DFT results

1. Fe$_2$PdRu [P4/mmm], at a pressure of 2 GPa: PBEsol (remark: doubtful) density of states within about 0.4 eV of the Fermi level 1.243 states/eV per atom, largest spin moment on one atom 2.812 μB
2. InAlSb2 [P3m1], +1% biaxial strain in the (0001) plane, other dimensions held: PBEsol (remark: without LO-TO splitting) highest zone-center phonon frequency 299 cm-1
3. C$_6$Ta$_5$W [C2/m]: PBEsol volume 10.8 Å³/atom
4. WS$_2$ (tungsten disulphide) [Pa-3], at a pressure of 3 GPa: GFN1-xTB (tight binding) theoretical band gap 0.00 eV; vs observed: WS2 (phase not stated) at ambient pressure: band gap 1.35 eV (298 K, bulk)
5. Ni$_2$RuSi$_6$ [P-3m1]: rVV10 formation energy -0.22 eV/atom
6. Fe$_4$N (tetrairon nitride) [Pm-3m], fixed V$_4$N cell: PBE density of states within about 0.2 eV of the Fermi level 0.850 states/eV per atom, spin polarisation near the Fermi level -69.62 %, largest spin moment on one atom 3.036 μB; vs observed: unstrained Fe4N (E2_1 cubic, Pm-3m): ordered moment 2.01 μB (for Fe, 3c site)
7. FeNi$_6$Pt [Cmmm]: SevenNet-0 (machine-learned potential) lowest optical phonon at the zone centre (negative if imaginary) 93.41 cm⁻¹
8. In$_4$N$_8$Sc$_3$Y [P3m1], (11-20) plane strained biaxially by -1%: PBEsol mean electron effective mass 0.20 m_e
9. NiRuSi$_4$ [R-3m], at a pressure of 3 GPa: AM05 density of states within about 0.2 eV of the Fermi level 0.337 states/eV per atom
10. HfGeO4 [C2/m]: PBEsol (remark: without LO-TO splitting) highest zone-center phonon frequency 909 cm-1
11. BGaInN$_3$ [P3m1]: r²SCAN+rVV10 density of states within about 0.4 eV of the Fermi level 0.363 states/eV per atom
12. TlFeSiO4 [P213]: PBE+U largest spin moment on one atom 4.270 μB
13. GaTa [P4/mmm]: PBE formation energy -0.10 eV/atom
14. AgCaP [P-62m]: PET-OMAD-S+D3(BJ) (machine-learned potential) volume 18.2 Å³/atom; vs observed: volume 19.93 Å³/atom (diffraction)
15. Ag$_3$Zn [Pm-3m]: WC (remark: without LO-TO splitting) highest zone-center phonon frequency 198 cm-1
16. Mg4ZnO5 [I4/mmm]: LDA mean electron effective mass 0.34 m_e
17. AgKO$_7$V$_3$ [Fmmm]: PBE+U lattice constant a 6.159 Å, lattice constant b 11.94 Å, lattice constant c 16.27 Å
18. ordered Sr$_{0.5}$Ba$_{0.5}$TiO$_3$ [Amm2]: PBEsol+U mean electron effective mass 0.82 m_e
19. BC$_2$Nb [R3m]: r2SCAN density of states within about 0.2 eV of the Fermi level 0.075 states/eV per atom
20. ScCa2Te3F [I4mm], at 3 gigapascals: SevenNet-l3i5 (machine-learned potential) volume 29.5 Å³/atom
21. CoNiRuSi$_6$ [I4mm]: WC density of states within about 0.2 eV of the Fermi level 0.372 states/eV per atom
22. PbSnO2 [R3m], +1.5% biaxial strain in the (0001) plane: PET-MAD-S 1.6 (machine-learned potential) volume 18.9 Å³/atom
23. ordered AlAs$_{0.5}$Sb$_{0.5}$ [R3m]: WC hole mass (harmonic mean over directions) 0.194 m_e, shear modulus (Hill average) 33.50 GPa, Young's modulus (Hill average) 85.00 GPa, elastic constant C11 110.5 GPa, elastic constant C12 37.86 GPa
24. chalcopyrite cadmium germanium phosphide: HSE06@PBE theoretical smallest direct gap 1.623 eV; vs observed: band gap 1.72 eV
25. Cd3SSeTe [Cc]: Stillinger-Weber (force field) volume 28.6 Å³/atom
26. GaPb [C2/m]: PBE+D3 density of states within about 0.2 eV of the Fermi level 0.413 states/eV per atom, mean Fermi velocity 11.29 10⁵ m/s
27. Ag$_6$BiGa [Pmm2]: PW91 density of states within about 0.2 eV of the Fermi level 0.303 states/eV per atom
28. BiNbTe4 [P21/m], at 2 GPa: r²SCAN+D3(BJ) longest distance from Te to its first shell of neighbours 3.683 Å, change in volume -5.131 %
29. MoN$_2$Zr [P4/mmm]: PBEsol volume 10.8 Å³/atom
30. Bi8Te9 [R-3m], -1% biaxial strain in the (0001) plane: GFN1-xTB (tight binding) energy relative to the unstrained cell 0.899 meV/atom, mean in-plane stress, positive in tension -0.481 GPa
31. ScInN2 [P4/mmm], +2% uniaxial strain along [001]: PBEsol lowest optical phonon at the zone centre (negative if imaginary) 150.5 cm⁻¹
32. W6PtAl [Pm-3]: vdW-DF2 (remark: doubtful: it includes the strain energy of another functional's geometry) formation energy 0.01 eV/atom